Relaxed structures from a DFT study of interstitial W in Si2CN4 (Aea2)

They can include metastable forms and reference structures, such as a clean host or a free molecule. Learned potentials proposed many of the starting structures, and made any amorphous part.

A periodic cell (C12N48Si24W, charge +4, net moment 2 μB), relaxed in DD-RSH-CAM:
85
Lattice="10.9346 0 0 5.4673 -6.963 -7.2743 5.4673 6.963 -7.2743" pbc="T T T"
C 11.022 0.051 -14.488
C 16.06 -0.012 -14.376
N 13.573 -1.285 -12.457
C 13.502 -0.074 -12.127
N 19.421 -1.101 -11.941
C 19.215 0.072 -11.881
N 13.412 1.068 -11.927
N 19.019 1.245 -11.789
Si 7.682 -4.035 -9.714
Si 10.466 -2.814 -9.655
Si 15.883 -2.735 -9.664
Si 11.496 2.79 -9.688
Si 16.959 2.857 -9.681
Si 14.202 4.137 -9.694
Si 8.805 4.191 -9.71
Si 13.188 -4.176 -9.624
N 16.18 -1.08 -9.492
N 10.811 -1.188 -9.401
C 10.953 -0.005 -9.44
C 16.493 0.066 -9.448
N 11.093 1.182 -9.441
N 16.813 1.22 -9.365
N 11.663 -3.814 -8.907
N 17.135 -3.678 -8.927
N 8.96 -3.255 -8.914
N 14.393 -3.163 -8.912
N 12.994 3.182 -8.928
N 10.285 3.804 -8.946
N 15.716 3.751 -8.933
N 7.532 3.381 -8.795
Si 5.991 -4.054 -7.271
Si 7.706 2.571 -7.267
Si 13.192 2.833 -7.259
Si 10.459 4.139 -7.286
Si 15.879 4.167 -7.306
N 5.563 -5.751 -7.16
Si 11.506 -4.186 -7.248
Si 8.782 -2.948 -7.243
Si 14.196 -2.773 -7.244
W 7.762 5.187 -7.214
N 5.697 5.774 -7.241
N 11.057 -5.902 -7.079
N 7.983 1.007 -7.051
N 10.05 5.822 -7.093
N 8.397 -1.327 -6.977
N 13.835 -1.149 -6.995
C 8.195 -0.175 -7.035
C 13.661 0.03 -7.003
N 13.486 1.213 -6.961
N 7.522 -3.88 -6.511
N 13.002 -3.8 -6.498
N 10.267 -3.3 -6.47
N 15.723 -3.144 -6.49
N 11.699 3.326 -6.491
N 6.35 3.419 -6.495
N 8.922 3.631 -6.501
N 14.436 3.816 -6.505
Si 7.675 -4.14 -4.825
Si 13.179 -4.11 -4.818
Si 10.435 -2.793 -4.829
Si 4.988 -2.749 -4.829
N 5.657 1.24 -4.845
Si 6.034 2.868 -4.804
Si 11.508 2.861 -4.832
Si 8.757 4.058 -4.774
Si 14.259 4.221 -4.83
N 10.715 -1.129 -4.673
C 10.923 0.048 -4.686
C 5.502 0.06 -4.723
N 11.124 1.23 -4.66
N 5.342 -1.114 -4.574
N 6.184 -3.76 -4.079
N 8.931 -3.251 -4.078
N 3.456 -3.096 -4.078
N 13.008 3.279 -4.09
N 4.822 3.811 -4.065
N 10.269 3.841 -4.072
N 11.692 -3.695 -4.044
N 7.538 3.174 -4.025
N 2.493 1.191 -2.31
N 8.431 -1.195 -2.16
C 8.253 -0.015 -2.18
C 2.649 0.053 -2.17
N 8.086 1.164 -2.139
N 2.749 -1.166 -1.89

A periodic cell (C12N48Si24W, charge +3, net moment 1 μB), relaxed in DD-RSH-CAM with forces of up to 0.19 eV/Å left:
85
Lattice="10.9346 0 0 5.4673 -6.963 -7.2743 5.4673 6.963 -7.2743" pbc="T T T"
C 11.108 -0.022 -14.4
C 16.188 0.073 -14.342
C 13.546 -0.01 -12.296
N 13.695 -1.268 -12.206
N 19.371 -1.109 -11.901
C 19.174 0.068 -11.913
N 13.451 1.118 -11.87
N 18.983 1.243 -11.902
Si 7.667 -4.087 -9.723
Si 10.414 -2.797 -9.685
Si 15.86 -2.811 -9.688
Si 11.475 2.8 -9.677
Si 16.922 2.791 -9.711
Si 8.718 4.114 -9.668
Si 14.207 4.15 -9.684
Si 13.139 -4.176 -9.638
N 16.222 -1.188 -9.508
C 16.399 -0.01 -9.51
N 16.58 1.166 -9.477
N 10.731 -1.166 -9.434
C 10.916 0.012 -9.436
N 11.095 1.191 -9.394
N 11.628 -3.76 -8.92
N 17.098 -3.774 -8.942
N 8.911 -3.24 -8.928
N 14.362 -3.181 -8.927
N 7.503 3.146 -8.926
N 12.969 3.226 -8.926
N 10.243 3.802 -8.933
N 15.725 3.761 -8.93
Si 5.986 -4.075 -7.271
Si 11.482 -4.076 -7.257
Si 8.724 -2.853 -7.263
Si 14.193 -2.75 -7.265
Si 7.642 2.687 -7.283
Si 13.168 2.876 -7.263
Si 15.933 4.08 -7.274
Si 10.409 4.173 -7.285
N 5.643 -5.821 -7.121
N 11.139 -5.807 -7.056
N 5.876 5.7 -7.084
N 8.354 -1.22 -7.042
N 13.907 -1.101 -7.049
C 8.258 -0.041 -7.024
C 13.689 0.072 -7.034
N 8.176 1.156 -6.954
N 13.474 1.248 -6.973
N 10.162 5.912 -7.041
W 8.001 5.823 -6.932
N 7.496 -3.822 -6.513
N 12.965 -3.704 -6.503
N 10.214 -3.23 -6.493
N 15.686 -3.206 -6.493
N 6.173 3.103 -6.49
N 11.652 3.336 -6.498
N 8.803 3.855 -6.543
N 14.408 3.868 -6.524
Si 11.491 2.837 -4.85
Si 7.665 -4.168 -4.824
Si 13.136 -4.093 -4.836
Si 4.946 -2.817 -4.818
Si 10.392 -2.797 -4.831
Si 5.969 2.765 -4.801
Si 8.712 4.028 -4.772
Si 14.231 4.219 -4.841
N 10.714 -1.146 -4.653
C 10.933 0.025 -4.689
N 11.157 1.2 -4.682
N 5.337 -1.203 -4.589
C 5.463 -0.02 -4.588
N 5.579 1.165 -4.525
N 6.152 -3.808 -4.08
N 11.633 -3.733 -4.081
N 8.894 -3.219 -4.076
N 3.412 -3.118 -4.062
N 12.986 3.255 -4.099
N 4.789 3.797 -4.085
N 10.228 3.751 -4.086
N 7.491 3.126 -4.049
N 2.52 1.139 -2.318
N 8.459 -1.171 -2.152
C 2.67 -0.008 -2.165
C 8.233 -0.002 -2.157
N 8.017 1.169 -2.092
N 2.785 -1.206 -1.818

A periodic cell (C12N48Si24W, charge +1, net moment 1 μB), relaxed in DD-RSH-CAM with forces of up to 0.25 eV/Å left:
85
Lattice="10.9346 0 0 5.4673 -6.963 -7.2743 5.4673 6.963 -7.2743" pbc="T T T"
C 11.576 0.027 -14.372
C 16.212 0.06 -14.331
C 13.515 0.063 -12.397
N 13.703 -1.227 -12.216
N 19.366 -1.101 -11.894
C 19.176 0.077 -11.912
N 18.976 1.252 -11.884
N 13.485 1.123 -11.746
Si 13.142 -4.156 -9.652
Si 7.655 -4.106 -9.725
Si 10.404 -2.806 -9.677
Si 15.871 -2.823 -9.675
Si 11.473 2.81 -9.672
Si 16.915 2.805 -9.705
Si 14.208 4.155 -9.688
Si 8.713 4.136 -9.65
N 16.232 -1.188 -9.495
C 16.398 -0.008 -9.515
N 16.574 1.171 -9.495
N 10.71 -1.164 -9.433
C 10.907 0.013 -9.431
N 11.089 1.192 -9.376
N 11.632 -3.754 -8.915
N 17.098 -3.791 -8.946
N 8.906 -3.258 -8.927
N 14.36 -3.174 -8.923
N 7.498 3.147 -8.925
N 12.97 3.231 -8.921
N 10.24 3.805 -8.925
N 15.718 3.768 -8.926
Si 5.956 -4.247 -7.267
Si 8.693 -2.905 -7.253
Si 14.222 -2.769 -7.253
Si 7.648 2.686 -7.273
Si 13.172 2.886 -7.259
Si 15.959 4.133 -7.264
Si 10.38 4.171 -7.269
N 5.459 -5.864 -7.169
Si 11.482 -4.097 -7.25
C 8.208 -0.088 -7.056
N 5.89 5.67 -7.059
N 11.174 -5.812 -7.046
N 8.325 -1.266 -7.046
N 13.926 -1.104 -7.048
C 13.698 0.068 -7.036
N 8.102 1.105 -7.021
N 13.471 1.243 -6.978
N 10.213 5.906 -7.034
W 7.86 5.931 -6.875
N 7.483 -3.861 -6.512
N 12.964 -3.694 -6.493
N 10.213 -3.237 -6.497
N 15.703 -3.22 -6.491
N 6.158 3.065 -6.497
N 11.653 3.338 -6.501
N 8.833 3.759 -6.536
N 14.41 3.872 -6.521
Si 11.473 2.861 -4.851
Si 7.668 -4.22 -4.827
Si 13.139 -4.079 -4.825
Si 4.958 -2.827 -4.829
Si 10.377 -2.796 -4.838
Si 5.975 2.778 -4.807
Si 8.701 4.084 -4.807
Si 14.227 4.224 -4.843
N 10.712 -1.136 -4.678
C 10.926 0.037 -4.706
N 11.145 1.213 -4.701
N 5.339 -1.195 -4.617
C 5.473 -0.014 -4.583
N 5.6 1.17 -4.491
N 6.156 -3.797 -4.066
N 11.63 -3.715 -4.078
N 8.884 -3.201 -4.081
N 3.414 -3.1 -4.053
N 7.49 3.163 -4.054
N 12.974 3.268 -4.105
N 4.78 3.793 -4.078
N 10.215 3.77 -4.084
N 2.536 1.141 -2.383
N 8.439 -1.165 -2.156
C 8.228 0.008 -2.168
C 2.669 0.003 -2.143
N 8.003 1.178 -2.141
N 2.792 -1.187 -1.797

A periodic cell (C12N48Si24W), relaxed in DD-RSH-CAM:
85
Lattice="10.9346 0 0 5.4673 -6.963 -7.2743 5.4673 6.963 -7.2743" pbc="T T T"
C 11.508 -0.003 -14.37
C 16.259 0.024 -14.327
C 13.554 0.113 -12.534
N 13.737 -1.177 -12.339
N 19.323 -1.143 -11.874
C 19.149 0.038 -11.893
N 18.965 1.217 -11.866
N 13.508 1.137 -11.822
Si 7.66 -4.25 -9.662
Si 13.133 -4.147 -9.664
Si 10.381 -2.832 -9.667
Si 15.865 -2.84 -9.672
Si 11.466 2.793 -9.675
Si 16.904 2.79 -9.693
Si 14.194 4.147 -9.679
Si 8.7 4.157 -9.629
N 10.72 -1.187 -9.45
N 16.193 -1.195 -9.489
C 16.368 -0.018 -9.502
N 16.55 1.16 -9.47
C 10.921 -0.012 -9.447
N 11.111 1.165 -9.392
N 11.624 -3.772 -8.91
N 17.072 -3.804 -8.933
N 8.886 -3.252 -8.927
N 14.351 -3.189 -8.913
N 7.488 3.119 -8.93
N 12.958 3.219 -8.91
N 10.234 3.765 -8.923
N 15.7 3.753 -8.914
Si 5.945 -4.257 -7.261
Si 8.692 -2.91 -7.262
Si 7.631 2.683 -7.275
Si 10.378 4.146 -7.271
Si 11.471 -4.135 -7.244
Si 14.204 -2.794 -7.242
Si 13.15 2.863 -7.245
Si 15.925 4.122 -7.249
N 5.438 -5.869 -7.111
N 5.823 5.658 -7.055
N 11.201 -5.835 -7.039
N 8.371 -1.26 -7.027
N 13.889 -1.132 -7.042
C 8.219 -0.086 -7.041
C 13.68 0.043 -7.035
N 8.08 1.103 -7.007
N 13.47 1.221 -6.988
W 7.824 5.919 -7.02
N 10.318 5.859 -7.025
N 8.815 3.758 -6.551
N 7.463 -3.831 -6.511
N 12.953 -3.722 -6.481
N 10.203 -3.263 -6.488
N 15.687 -3.227 -6.483
N 6.139 3.064 -6.496
N 11.636 3.293 -6.487
N 14.384 3.839 -6.499
Si 7.662 -4.209 -4.837
Si 13.133 -4.107 -4.81
Si 4.937 -2.833 -4.819
Si 10.373 -2.817 -4.832
Si 5.973 2.78 -4.804
Si 11.46 2.838 -4.825
Si 8.693 4.138 -4.831
Si 14.186 4.17 -4.809
N 10.724 -1.164 -4.666
C 10.908 0.015 -4.685
N 11.079 1.197 -4.685
N 5.311 -1.198 -4.594
C 5.477 -0.021 -4.572
N 5.659 1.157 -4.507
N 6.149 -3.8 -4.065
N 11.616 -3.747 -4.07
N 8.873 -3.196 -4.073
N 7.478 3.218 -4.057
N 12.957 3.203 -4.063
N 4.761 3.766 -4.071
N 10.198 3.778 -4.087
N 3.403 -3.124 -4.039
C 8.224 0.005 -2.191
N 2.552 1.086 -2.248
N 8.01 1.177 -2.209
N 8.427 -1.17 -2.138
N 2.817 -1.237 -1.71
C 2.621 0.061 -1.539

A periodic cell (C12N48Si24W, charge -1, net moment 1 μB), relaxed in DD-RSH-CAM with forces of up to 0.31 eV/Å left:
85
Lattice="10.9346 0 0 5.4673 -6.963 -7.2743 5.4673 6.963 -7.2743" pbc="T T T"
C 16.408 0.018 -14.367
C 10.928 0.009 -14.325
N 19.331 -1.218 -11.857
N 13.727 -1.13 -11.864
C 19.103 -0.043 -11.902
C 13.609 0.061 -11.911
N 18.876 1.129 -11.909
N 13.473 1.238 -11.91
N 15.719 -3.035 -11.363
Si 7.654 -4.165 -9.685
Si 13.171 -4.194 -9.672
Si 10.395 -2.857 -9.689
Si 15.866 -2.768 -9.672
Si 11.472 2.804 -9.696
Si 16.911 2.851 -9.689
Si 8.717 4.108 -9.681
Si 14.174 4.215 -9.699
N 10.772 -1.21 -9.568
C 10.936 -0.029 -9.557
N 11.117 1.152 -9.534
N 16.552 1.207 -9.485
N 16.182 -1.143 -9.361
C 16.377 0.032 -9.443
N 11.648 -3.79 -8.944
N 17.086 -3.751 -8.938
N 8.892 -3.216 -8.937
N 14.362 -3.194 -8.928
N 7.506 3.149 -8.914
N 12.972 3.175 -8.942
N 10.231 3.741 -8.938
N 15.69 3.793 -8.928
Si 6.001 -4.131 -7.265
Si 11.439 -4.12 -7.257
Si 14.181 -2.818 -7.261
Si 8.721 -2.701 -7.261
Si 13.113 2.816 -7.269
Si 10.406 4.166 -7.281
Si 15.854 4.16 -7.267
N 8.362 -1.09 -7.153
Si 7.701 2.768 -7.231
N 11.092 -5.764 -7.052
N 10.773 5.802 -7.085
N 5.661 -5.778 -7.046
N 13.834 -1.181 -7.04
C 13.625 -0.008 -7.042
N 13.431 1.168 -7.008
N 5.277 5.794 -6.995
N 8.127 1.228 -6.695
N 12.963 -3.778 -6.509
N 7.496 -3.721 -6.523
N 15.689 -3.197 -6.504
N 10.24 -3.148 -6.517
N 6.157 3.195 -6.518
N 11.614 3.21 -6.506
N 14.356 3.74 -6.504
N 8.886 3.853 -6.525
C 8.265 -0.062 -6.423
Si 7.692 -4.068 -4.858
Si 6.014 2.809 -4.867
Si 8.75 4.254 -4.862
Si 13.102 -4.165 -4.838
Si 4.913 -2.841 -4.839
Si 10.423 -2.674 -4.846
Si 11.364 2.809 -4.836
Si 14.166 4.092 -4.838
N 10.897 -1.069 -4.682
C 10.285 0.043 -4.664
N 5.189 -1.143 -4.633
C 5.609 -0.043 -4.643
W 8.437 1.009 -4.594
N 6.068 1.091 -4.61
N 10.566 1.322 -4.61
N 6.175 -3.722 -4.083
N 11.627 -3.718 -4.078
N 3.428 -3.246 -4.078
N 8.909 -3.148 -4.098
N 12.927 3.128 -4.096
N 7.577 3.164 -4.135
N 4.75 3.66 -4.08
C 8.26 -0.115 -2.813
N 8.143 1.165 -2.484
N 2.911 -1.208 -2.199
C 2.701 -0.033 -2.219
N 2.506 1.144 -2.192
N 8.328 -1.155 -2.099

A periodic cell (C12N48Si24W, charge -2), relaxed in DD-RSH-CAM with forces of up to 0.19 eV/Å left:
85
Lattice="10.9346 0 0 5.4673 -6.963 -7.2743 5.4673 6.963 -7.2743" pbc="T T T"
C 16.408 0.006 -14.36
C 10.928 0.036 -14.325
N 13.512 1.21 -11.985
N 13.708 -1.164 -11.866
C 13.617 0.03 -11.946
C 19.1 -0.024 -11.882
N 18.929 1.16 -11.884
N 19.267 -1.211 -11.842
Si 7.647 -4.161 -9.688
Si 13.192 -4.211 -9.682
Si 10.399 -2.875 -9.697
Si 15.866 -2.763 -9.692
Si 11.47 2.785 -9.704
Si 16.911 2.877 -9.69
Si 8.737 4.133 -9.697
Si 14.142 4.216 -9.693
N 10.79 -1.229 -9.561
C 10.942 -0.047 -9.534
C 16.366 0.053 -9.468
N 11.111 1.134 -9.492
N 16.537 1.231 -9.496
N 16.175 -1.124 -9.413
N 11.662 -3.798 -8.944
N 17.089 -3.725 -8.94
N 8.901 -3.224 -8.932
N 14.362 -3.174 -8.941
N 7.5 3.187 -8.92
N 12.967 3.152 -8.932
N 10.235 3.731 -8.942
N 15.678 3.817 -8.925
Si 6.013 -4.099 -7.266
Si 11.465 -4.128 -7.252
Si 14.199 -2.819 -7.262
Si 8.753 -2.681 -7.262
Si 13.1 2.805 -7.258
Si 10.396 4.146 -7.284
Si 15.821 4.186 -7.254
N 8.489 -1.044 -7.223
Si 7.634 2.793 -7.232
N 5.719 -5.762 -7.055
N 13.822 -1.184 -7.053
N 10.75 5.791 -7.075
N 11.118 -5.779 -7.042
C 13.632 -0.01 -7.03
N 13.442 1.168 -6.982
N 16.154 5.831 -6.988
N 7.878 1.207 -6.766
N 12.985 -3.78 -6.503
N 7.508 -3.675 -6.516
N 10.26 -3.16 -6.505
N 15.699 -3.193 -6.515
C 8.348 0.005 -6.527
N 6.116 3.236 -6.495
N 11.593 3.187 -6.508
N 8.876 3.824 -6.533
N 14.322 3.759 -6.496
Si 7.692 -4.086 -4.858
Si 5.021 -2.719 -4.861
Si 11.306 2.735 -4.85
Si 8.737 4.216 -4.869
Si 13.155 -4.123 -4.824
Si 10.417 -2.685 -4.823
N 5.488 -1.137 -4.778
Si 5.978 2.755 -4.842
Si 14.132 4.094 -4.825
C 6.23 -0.12 -4.75
N 10.403 1.292 -4.696
N 10.797 -1.068 -4.589
W 8.16 0.882 -4.608
C 10.126 0.015 -4.548
N 5.995 1.135 -4.4
N 6.176 -3.785 -4.089
N 11.654 -3.698 -4.076
N 3.48 -3.178 -4.095
N 8.913 -3.19 -4.08
N 7.581 3.123 -4.148
N 12.894 3.094 -4.105
N 4.729 3.685 -4.086
N 10.243 3.907 -4.102
C 8.116 -0.098 -2.747
N 8.263 1.171 -2.407
N 2.946 -1.186 -2.169
C 2.71 -0.018 -2.203
N 2.473 1.151 -2.172
N 8.246 -1.171 -2.09

A periodic cell (C12N48Si24W, charge -3, net moment 1 μB), relaxed in DD-RSH-CAM:
85
Lattice="10.9346 0 0 5.4673 -6.963 -7.2743 5.4673 6.963 -7.2743" pbc="T T T"
C 10.911 0.038 -14.36
C 16.412 0.019 -14.34
N 13.663 -1.21 -11.863
N 19.267 -1.156 -11.898
C 13.584 -0.014 -11.925
C 19.115 0.032 -11.911
N 13.489 1.169 -11.945
N 18.958 1.216 -11.889
N 15.714 -3.039 -11.367
Si 13.157 -4.278 -9.687
Si 7.657 -4.15 -9.696
Si 10.41 -2.848 -9.689
Si 15.85 -2.785 -9.681
Si 11.478 2.8 -9.7
Si 16.955 2.85 -9.701
Si 8.755 4.144 -9.687
Si 14.188 4.16 -9.687
N 16.612 1.189 -9.551
N 10.792 -1.21 -9.457
C 10.929 -0.026 -9.478
C 16.373 0.025 -9.477
N 11.084 1.157 -9.477
N 16.11 -1.136 -9.382
N 11.653 -3.799 -8.94
N 17.099 -3.719 -8.934
N 14.362 -3.256 -8.935
N 8.915 -3.244 -8.937
N 12.987 3.126 -8.932
N 7.54 3.153 -8.924
N 15.712 3.749 -8.926
N 10.26 3.761 -8.929
Si 6.001 -4.093 -7.254
Si 14.215 -2.812 -7.27
Si 8.727 -2.717 -7.272
N 8.367 -1.1 -7.286
Si 10.405 4.155 -7.265
Si 15.865 4.169 -7.272
Si 11.466 -4.113 -7.247
Si 7.677 2.742 -7.225
Si 13.124 2.816 -7.248
N 5.638 -5.747 -7.07
N 13.827 -1.172 -7.128
C 13.637 0.001 -7.053
N 11.149 -5.77 -7.023
N 13.431 1.173 -6.977
N 10.722 5.811 -7.049
N 16.196 5.823 -7.047
N 8.005 1.176 -6.711
N 7.518 -3.747 -6.516
N 12.987 -3.745 -6.502
N 10.248 -3.16 -6.511
N 15.717 -3.146 -6.504
C 8.213 -0.131 -6.472
N 11.626 3.223 -6.497
N 6.167 3.255 -6.514
N 8.894 3.799 -6.519
N 14.36 3.77 -6.5
Si 5.914 2.756 -4.871
Si 8.721 4.164 -4.853
Si 7.683 -4.115 -4.847
Si 13.177 -4.07 -4.823
Si 10.416 -2.664 -4.838
Si 5.056 -2.623 -4.835
Si 11.356 2.779 -4.832
Si 14.167 4.147 -4.832
N 5.566 -1.103 -4.679
N 10.795 -1.049 -4.666
C 10.178 0.081 -4.654
C 6.127 0.08 -4.647
W 8.202 0.788 -4.596
N 5.427 1.202 -4.639
N 10.579 1.327 -4.628
N 6.175 -3.791 -4.085
N 11.668 -3.672 -4.078
N 8.927 -3.221 -4.082
N 3.494 -3.136 -4.086
N 7.558 3.056 -4.15
N 12.928 3.176 -4.093
N 4.766 3.82 -4.095
C 8.228 -0.221 -2.778
N 8.058 1.072 -2.455
C 2.697 -0.015 -2.202
N 2.453 1.152 -2.197
N 2.925 -1.184 -2.129
N 8.36 -1.226 -2.015

A periodic cell (C12N48Si24W, charge -4), relaxed in DD-RSH-CAM with forces of up to 0.12 eV/Å left:
85
Lattice="10.9346 0 0 5.4673 -6.963 -7.2743 5.4673 6.963 -7.2743" pbc="T T T"
C 11.71 -0.119 -14.321
C 13.692 -0.008 -12.5
N 13.521 -1.232 -11.951
N 18.919 1.223 -11.953
C 19.11 0.046 -11.913
N 19.291 -1.131 -11.816
N 13.578 1.097 -11.835
Si 7.64 -4.317 -9.662
Si 13.096 -4.126 -9.655
Si 15.848 -2.865 -9.693
Si 10.342 -2.787 -9.672
Si 16.892 2.799 -9.688
Si 11.421 2.892 -9.65
Si 14.206 4.161 -9.692
N 16.482 1.15 -9.566
Si 8.663 4.205 -9.59
N 16.237 -1.22 -9.477
N 10.632 -1.119 -9.456
C 16.35 -0.034 -9.547
C 10.861 0.057 -9.446
N 11.06 1.231 -9.371
N 17.045 -3.832 -8.936
N 11.614 -3.674 -8.9
N 8.853 -3.229 -8.941
N 14.331 -3.167 -8.907
N 7.471 3.042 -8.933
N 12.941 3.288 -8.919
N 15.678 3.738 -8.904
N 10.242 3.907 -8.938
N 11.779 5.977 -7.639
Si 10.453 4.757 -7.351
C 11.573 -6.815 -7.339
Si 5.972 -4.355 -7.267
Si 8.669 -2.923 -7.267
Si 11.483 -4.056 -7.235
Si 14.24 -2.737 -7.241
Si 7.536 2.688 -7.241
Si 13.066 2.984 -7.235
Si 15.931 4.163 -7.218
N 5.582 -5.966 -7.072
N 13.988 -1.042 -7.074
C 13.691 0.124 -7.069
N 11.326 -5.694 -6.973
N 8.322 -1.285 -7.023
C 8.125 -0.114 -7.041
N 7.932 1.056 -7.008
N 13.4 1.284 -7.033
N 5.831 5.582 -6.967
W 8.065 5.855 -6.973
N 7.467 -3.843 -6.506
N 12.953 -3.577 -6.463
N 15.696 -3.277 -6.49
N 10.194 -3.207 -6.497
N 5.979 2.924 -6.499
N 11.579 3.45 -6.509
N 8.589 3.718 -6.482
N 14.346 3.883 -6.495
Si 11.397 2.919 -4.901
Si 7.7 -4.301 -4.84
Si 13.126 -4.071 -4.819
Si 4.938 -2.898 -4.813
Si 10.361 -2.791 -4.838
C 10.889 0.052 -4.753
N 11.052 1.231 -4.8
Si 5.92 2.743 -4.792
Si 8.589 4.162 -4.842
Si 14.142 4.174 -4.81
N 10.711 -1.132 -4.707
N 5.298 -1.239 -4.648
C 5.417 -0.059 -4.554
N 5.551 1.121 -4.428
N 6.174 -3.824 -4.068
N 11.607 -3.72 -4.072
N 8.877 -3.204 -4.078
N 12.911 3.201 -4.071
N 4.715 3.759 -4.06
N 10.136 3.754 -4.081
N 3.422 -3.19 -4.026
N 7.425 3.126 -4.04
N 8.551 -1.112 -2.305
C 8.26 0.038 -2.21
N 2.521 1.073 -2.158
N 7.978 1.196 -2.105
N 2.572 -1.268 -2.009
C 2.702 -0.028 -1.498

A periodic cell (C12N48Si24W, charge +6), relaxed in DD-RSH-CAM with forces of up to 0.34 eV/Å left:
85
Lattice="10.9346 0 0 5.4673 -6.963 -7.2743 5.4673 6.963 -7.2743" pbc="T T T"
C 10.971 0.032 -14.343
C 16.249 -0.107 -14.046
N 19.276 -1.218 -11.857
C 19.105 -0.039 -11.871
C 13.624 0.177 -11.879
N 13.476 1.332 -11.882
N 13.781 -1.038 -11.838
N 18.889 1.128 -11.845
Si 7.679 -4.174 -9.662
Si 10.415 -2.821 -9.674
Si 15.842 -2.821 -9.673
N 16.126 -1.191 -9.732
Si 11.5 2.774 -9.732
Si 16.949 2.767 -9.676
Si 14.252 4.095 -9.694
Si 8.745 4.153 -9.704
Si 13.105 -4.185 -9.62
C 16.386 -0.027 -9.578
C 11.015 -0.044 -9.47
N 11.173 1.14 -9.487
N 10.861 -1.231 -9.393
N 16.64 1.122 -9.424
N 17.075 -3.764 -8.97
N 12.999 3.218 -8.953
N 10.276 3.757 -8.952
N 11.591 -3.94 -8.92
N 14.338 -3.268 -8.941
N 8.895 -3.176 -8.929
N 7.549 3.144 -8.917
N 15.739 3.755 -8.943
Si 5.973 -4.127 -7.276
Si 8.747 -2.839 -7.282
Si 13.261 2.751 -7.311
Si 7.63 2.905 -7.273
Si 10.519 4.001 -7.336
Si 15.878 4.21 -7.288
Si 11.454 -4.204 -7.231
Si 14.156 -2.854 -7.249
N 13.742 -1.244 -7.08
C 13.652 -0.058 -7.092
N 16.211 5.824 -7.081
N 11.047 -5.963 -6.968
N 5.735 -5.765 -7.028
N 8.491 -1.041 -7.014
N 13.537 1.131 -7.046
C 8.331 0.076 -6.784
N 12.955 -3.875 -6.512
N 7.468 -3.632 -6.522
N 10.234 -3.239 -6.5
N 15.666 -3.206 -6.526
N 8.241 1.328 -6.481
N 11.729 3.136 -6.543
N 6.173 3.24 -6.521
N 14.414 3.746 -6.51
N 10.45 5.639 -6.531
N 8.993 3.635 -6.391
Si 9.388 4.962 -5.289
Si 7.632 -3.991 -4.861
Si 4.881 -2.827 -4.859
Si 5.83 2.768 -4.919
Si 11.636 2.817 -4.889
Si 14.232 4.167 -4.852
Si 13.15 -4.211 -4.82
Si 10.434 -2.891 -4.834
W 8.883 2.154 -4.785
N 10.816 -1.134 -4.692
C 5.374 -0.018 -4.684
N 5.675 1.148 -4.705
N 5.115 -1.167 -4.631
C 10.866 0.017 -4.649
N 10.741 1.286 -4.6
N 10.188 3.715 -4.231
N 11.64 -3.788 -4.067
N 6.156 -3.692 -4.087
N 3.41 -3.232 -4.076
N 8.906 -3.087 -4.107
N 7.462 3.02 -4.094
N 13.034 3.149 -4.078
N 4.788 3.772 -4.068
N 8.388 1.224 -2.935
C 8.509 0.023 -2.537
N 8.56 -1.096 -2.257
C 2.739 -0.022 -2.163
N 2.528 1.152 -2.183
N 2.946 -1.198 -2.091

A periodic cell (C12N48Si24W, charge +2, net moment 2 μB), relaxed in DD-RSH-CAM with forces of up to 0.14 eV/Å left:
85
Lattice="10.9346 0 0 5.4673 -6.963 -7.2743 5.4673 6.963 -7.2743" pbc="T T T"
C 11.124 0.016 -14.4
C 16.195 0.04 -14.333
C 13.503 0.059 -12.422
N 13.698 -1.244 -12.218
N 19.371 -1.109 -11.885
C 19.165 0.066 -11.89
N 18.962 1.239 -11.865
N 13.443 1.107 -11.758
Si 7.652 -4.106 -9.718
Si 10.403 -2.809 -9.668
Si 15.851 -2.804 -9.682
Si 11.469 2.795 -9.674
Si 16.916 2.8 -9.695
Si 14.201 4.151 -9.684
Si 13.133 -4.162 -9.638
Si 8.712 4.122 -9.65
N 16.186 -1.174 -9.496
C 16.379 0.001 -9.498
N 16.58 1.174 -9.457
N 10.713 -1.175 -9.416
C 10.908 0.003 -9.424
N 11.088 1.181 -9.382
N 11.622 -3.769 -8.907
N 17.088 -3.763 -8.935
N 8.901 -3.264 -8.919
N 14.358 -3.185 -8.911
N 7.496 3.151 -8.914
N 12.964 3.228 -8.921
N 10.239 3.789 -8.925
N 15.72 3.776 -8.921
Si 5.955 -4.097 -7.262
Si 14.18 -2.753 -7.25
Si 7.645 2.675 -7.27
Si 13.176 2.883 -7.26
Si 10.391 4.136 -7.269
Si 15.939 4.118 -7.266
Si 11.478 -4.112 -7.246
Si 8.704 -2.904 -7.249
N 5.483 -5.787 -7.136
N 11.155 -5.838 -7.057
N 5.857 5.735 -7.08
N 8.34 -1.273 -7.027
N 13.851 -1.109 -7.035
C 8.187 -0.099 -7.037
C 13.681 0.072 -7.03
N 8.037 1.087 -6.999
N 13.511 1.255 -6.977
N 10.182 5.882 -7.03
W 7.975 5.885 -6.871
N 7.473 -3.862 -6.506
N 12.959 -3.72 -6.486
N 10.206 -3.265 -6.484
N 15.68 -3.172 -6.48
N 6.177 3.136 -6.483
N 11.664 3.325 -6.496
N 8.852 3.723 -6.522
N 14.408 3.88 -6.516
Si 7.657 -4.219 -4.812
Si 13.125 -4.094 -4.815
Si 4.939 -2.806 -4.801
Si 10.373 -2.808 -4.828
Si 5.974 2.787 -4.8
Si 11.475 2.842 -4.847
Si 8.705 4.058 -4.793
Si 14.223 4.216 -4.831
N 10.709 -1.151 -4.674
C 10.921 0.022 -4.699
N 11.137 1.2 -4.686
C 5.456 -0.007 -4.574
N 5.614 1.172 -4.553
N 5.288 -1.183 -4.535
N 6.143 -3.799 -4.069
N 11.621 -3.728 -4.067
N 8.876 -3.212 -4.074
N 12.973 3.255 -4.096
N 4.779 3.792 -4.071
N 10.219 3.761 -4.079
N 3.401 -3.117 -4.049
N 7.487 3.155 -4.041
N 2.493 1.135 -2.346
C 8.228 0.003 -2.166
N 8.452 -1.167 -2.143
C 2.651 -0.005 -2.133
N 8.01 1.174 -2.126
N 2.787 -1.199 -1.806
